Calculated properties

Q: What does DFT (PBEsol) give for BaSbO2Cl [Cmcm]?
A: The V/N is 20.3 Å³ per atom.
In experiments on BaSbO2Cl (Cmcm), the volume is 20.63 Å³/atom (diffraction).